Computed values

Within MACE-MPA-0 (machine-learned potential), Ba2CaIrO6 (space group Fm-3m) (remark: not the ground state) is found to have a cell volume per atom of 15.1 Å3/atom. Measurements on it find a volume of 14.63 Å³/atom (298 K, diffraction).

Within MACE-MPA-0 (machine-learned potential), B1 In2 P3 (space group P3m1) is found to have an enthalpy of formation of 0.12 eV atom⁻¹.

Within PBE, Al2 Cu1 Ti3 (space group P2/m) (+2% biaxial (001) strain at constant perpendicular cell length) is found to have an average nearest-neighbor distance ⟨dNN⟩ of 2.731 Å, a min. Ti–1NN distance of 2.742 Å and a longest Ti–X distance (X = first-shell neighbor) of 2.918 Å.

Within PET-MAD-S 1.6+D3(BJ) (machine-learned potential), BiTe (bismuth monotelluride) (space group P-3m1) is found to have a cell volume per atom of 34.8 Å3/atom. In the lab, it shows a volume of 33.89 Å³/atom (diffraction).

stannite CZGS was studied in PBE+rVV10L (remark: doubtful: it includes the strain energy of another functional's geometry), where its enthalpy of formation equals -0.49 eV atom⁻¹.

Al1 O6 Y3 (space group R3) was studied in PBE0@PBE, where its calculated bandgap equals 7.04 eV.

Within PBE, Ba1 O6 Sn1 Ti2 (space group Amm2) is found to have an average electron effective mass of 1.04 m_0.

B2 TiRu (space group Pm-3m) (+1% uniaxial strain parallel to [001]) was studied in PBEsol, where its cell volume per atom equals 14.2 Å3/atom. As measured, unstrained TiRu (Pm-3m) has a volume of 14.42 Å³/atom (diffraction).

Au1 S2 Sb1 (space group P4mm) was studied in revPBE+D3(BJ) (remark: without LO-TO splitting), where its highest-frequency Γ mode without LO–TO splitting equals 330 1/cm.

Within PBEsol, Be2 S3 Se1 Zn2 (space group P3m1) is found to have a ρ_calc of 3.865 g/cm^3, an average nearest-neighbor distance ⟨dNN⟩ of 2.204 Å, an a of 3.655 Å, a lattice parameter c of 12.03 Å and a ⟨d⟩ from the Be site to its 4 NNs of 2.203 Å.

Within LDA, Hf2ZrTiO8 (space group P-4m2) is found to have a lowest zone-center optical phonon frequency (negative if imaginary) of -124.4 1/cm and an ε∞ (isotropic average) of 4.855.

HgZnSe2 (space group P3m1) was studied in PET-OMAD-S (machine-learned potential), where its cell volume per atom equals 25.4 Å3/atom.